Formula	Symmetry	Case	experiment	Functional	Remark	Result
C12H4F4Cl2O2	P-1, No. 2	external pressure of 1 GPa	-	HSE06+D3(BJ)	-	computed minimum vertical band gap 2.413 eV
RbMg4Sb3	P4/mmm, No. 123	-1% axial strain in the [001] direction	-	DFT (r2SCAN)	-	direction-averaged hole mass m_h (harmonic mean) 0.557 m0; total energy per atom referenced to zero strain 0.325 meV atom⁻¹; uniaxial stress (+ tensile, − compressive) -0.334 GPa
Mg5SSeTe3	R3m, No. 160	+1.2% axial strain in the [1-100] direction	-	DFT (PBEsol)	-	CBM effective mass 0.20 m0
SnZn3S2Se2	Cmm2, No. 35	-	-	DFT (PBEsol)	doubtful: the gap is so narrow that the bands may be inverted	CBM effective mass 0.26 m0
Ag2BiGaSe4	C2/m	-	-	DFT (PBEsol)	-	average DOS within approximately ±0.2 eV of the Fermi level 0.210 states/eV per atom
CaLiSeF	P4/nmm, No. 129	-	-	PET-MAD-S 1.6 (machine-learned potential)	-	G_VRH 29.77 GPa; VRH Young's modulus 74.86 GPa; elastic modulus C11 105.8 GPa; elastic modulus C12 19.25 GPa; elastic modulus C13 31.99 GPa; elastic modulus C33 85.01 GPa
C4S6	P21/c, No. 14	-	volume 19.03 Å³/atom (293 K, diffraction)	r²SCAN+D3(BJ)	-	volume per atom 19.1 Å^3/atom
Cu3FeS4	I-42m, No. 121	-	-	HISS	-	computed VBM–CBM gap 0.00 eV
VMo4S4Se6	P3m1, No. 156	with the lattice vectors of VSn4S4Se6	-	PBEsol+DMFT	-	largest persistent d-electron local moment in the paramagnet 1.422 μ_B; highest instantaneous on-site magnetic moment of the d electrons 2.244 μ_B; QP mass enhancement 2.435
Mg4Pd3Cu	Cmmm, No. 65	-	-	hybrid DFT (HSE06)	doubtful: it includes the strain energy of another functional's geometry	energy relative to the ordered I4/mmm structure 0.145 meV atom⁻¹
RuCo3Si8	Cmmm, No. 65	-	-	DFT (PBEsol)	-	volume per atom 13.1 Å^3/atom
Ru3ZnSn2	P4/mmm, No. 123	external pressure of 9 GPa	-	DFT (r2SCAN)	-	volume per atom 14.8 Å^3/atom
GaAl3P4	Pmm2	-0.75% biaxial strain in the (100) plane	-	DFT (PBEsol)	without LO-TO splitting	highest Γ-point phonon frequency 448 cm⁻¹
LiSr2AgP2	Pmma	-	-	DFT (r2SCAN)	-	computed VBM–CBM gap 0.72 eV
C10H7N3	P-1, No. 2	under biaxial strain of +1.2% in the (010) plane	-	rVV10	-	total energy per atom referenced to zero strain 0.200 meV atom⁻¹; half-trace of the in-plane stress tensor (compression negative) 0.269 GPa
brannerite-type ZnV2O6	C2/m	-2% uniaxial strain along [001]	-	vdW-DF-cx	-	direction-averaged hole mass m_h (harmonic mean) 1.232 m0